DFT results

- Zr4CO (P2/m): r2SCAN softest optical mode frequency at q = 0 (negative if unstable) 112.2 cm-1
- Zr2N2O (I4/mmm): PET-MAD-S 1.6 (machine-learned potential) softest optical mode frequency at q = 0 (negative if unstable) 158.6 cm-1, isotropic average of the lattice thermal conductivity tensor at 300 K 20.71 W m-1 K-1, κL (⊥ c, 300 K) 23.42 W m-1 K-1, c-axis lattice thermal conductivity at 300 K 15.28 W m-1 K-1, isotropic average of the lattice thermal conductivity tensor at 300 K in the absence of isotopic disorder 21.02 W m-1 K-1
- Hf2ZrTiS4Se4 (C2/m): SevenNet-0+D3(BJ) (machine-learned potential) softest optical mode frequency at q = 0 (negative if unstable) 54.37 cm-1
- TaO2 (P-3m1): LDA+SOC softest optical mode frequency at q = 0 (negative if unstable) 340.4 cm-1
- Te2As2Se (R-3m): MACE-MPA-0+D3(BJ) (machine-learned potential) softest optical mode frequency at q = 0 (negative if unstable) 60.57 cm-1
- ZrWS2Te2 (P3m1): rVV10 softest optical mode frequency at q = 0 (negative if unstable) 20.34 cm-1
- PbGe8Si3 (P3m1): vdW-DF2 softest optical mode frequency at q = 0 (negative if unstable) 30.30 cm-1
- RbI2 (I4/mmm): r2SCAN softest optical mode frequency at q = 0 (negative if unstable) 16.71 cm-1
- InB4NSb4 (R3m): PBEsol softest optical mode frequency at q = 0 (negative if unstable) 47.44 cm-1
- Hf6Al3CN2 (C2/m): PBEsol softest optical mode frequency at q = 0 (negative if unstable) 109.1 cm-1
- HfNbZn2 (Fm-3m): HSE06 softest optical mode frequency at q = 0 (negative if unstable) 142.0 cm-1
- Rh2B3 (P63/mmc): HSE06 softest optical mode frequency at q = 0 (negative if unstable) 103.8 cm-1
- SrPbSe2 (P4/mmm): LDA softest optical mode frequency at q = 0 (negative if unstable) 40.52 cm-1
- Sc2Zn3Ge (R-3m): HISS softest optical mode frequency at q = 0 (negative if unstable) 87.17 cm-1
- CdSiS3 (R-3): HSE06+D3 softest optical mode frequency at q = 0 (negative if unstable) 54.79 cm-1
- AlBr2 (C2/m), on the lattice of GaBr2: HSE06+D3 softest optical mode frequency at q = 0 (negative if unstable) 27.34 cm-1
- alpha-Ti (P63/mmc), +1.5% shear strain between [11-20] and [1-100]: LDA softest optical mode frequency at q = 0 (negative if unstable) 110.5 cm-1
- Mg4ZnAl (I422): PET-OMAD-S (machine-learned potential) softest optical mode frequency at q = 0 (negative if unstable) 108.5 cm-1
- Ba2LaRuO6 (R-3), +1.5% equibiaxial strain in (0001), other strain components zero: PBEsol (remark: not the ground state) softest optical mode frequency at q = 0 (negative if unstable) 61.14 cm-1
- MgPtPd2 (P4/mmm), +2% equibiaxial strain in (001), other strain components zero: PET-OMat-S (machine-learned potential) softest optical mode frequency at q = 0 (negative if unstable) 107.0 cm-1
- C2BiO3 (C2/m), ε_biax = -0.8% in the (100) plane: MACE-MPA-0+D3(BJ) (machine-learned potential) softest optical mode frequency at q = 0 (negative if unstable) 50.11 cm-1
- Ca4Sn2SeO7 (Pm): r2SCAN softest optical mode frequency at q = 0 (negative if unstable) 79.05 cm-1
- SrIrAl4Si2 (P4/mmm): PBEsol softest optical mode frequency at q = 0 (negative if unstable) 90.77 cm-1, phonon-limited in-plane resistivity ρab at 300 K 24.77 uOhm cm, phonon resistivity ρph parallel to c at T = 300 K 36.24 uOhm cm, electron-phonon interaction constant lambda 0.300, 300 K electron mean free path 11.48 nm
- Sc2SeO (R-3m): HSE06 softest optical mode frequency at q = 0 (negative if unstable) 187.2 cm-1
- TaAu (Cmcm): PBEsol softest optical mode frequency at q = 0 (negative if unstable) 59.34 cm-1
- half-Heusler TiCoSb (F-43m), -2% uniaxial strain along [110]: r2SCAN softest optical mode frequency at q = 0 (negative if unstable) 234.6 cm-1, isotropic average of the lattice thermal conductivity tensor at 300 K 25.98 W m-1 K-1, isotropic average of the lattice thermal conductivity tensor at 300 K in the absence of isotopic disorder 26.71 W m-1 K-1; vs expt.: unstrained TiCoSb (F-43m): thermal conductivity 25 W/(m K) (300 K)
- CsAgSe (P4/nmm): r2SCAN softest optical mode frequency at q = 0 (negative if unstable) 29.51 cm-1
- wurtzite MgTe (P63mc), ε_biax = +0.75% in the (0001) plane: PBEsol softest optical mode frequency at q = 0 (negative if unstable) 37.02 cm-1, isotropic average of the lattice thermal conductivity tensor at 300 K 8.938 W m-1 K-1, κL (⊥ c, 300 K) 8.486 W m-1 K-1, c-axis lattice thermal conductivity at 300 K 9.841 W m-1 K-1, isotropic average of the lattice thermal conductivity tensor at 300 K in the absence of isotopic disorder 9.194 W m-1 K-1
- Ta8Ga (I4/mmm): PBEsol softest optical mode frequency at q = 0 (negative if unstable) 65.94 cm-1
- Hf2IrCo3 (R-3m): PBEsol (remark: doubtful: it relaxed to a cell whose proportions differ from the given one's by over 8%) softest optical mode frequency at q = 0 (negative if unstable) 64.77 cm-1
- GeAsSe (Pnna), ε_biax = +3% in the (001) plane: PET-MAD-S 1.6+D3(BJ) (machine-learned potential) softest optical mode frequency at q = 0 (negative if unstable) 25.65 cm-1
- Bi3AsTe6 (R3m): rVV10 softest optical mode frequency at q = 0 (negative if unstable) 15.42 cm-1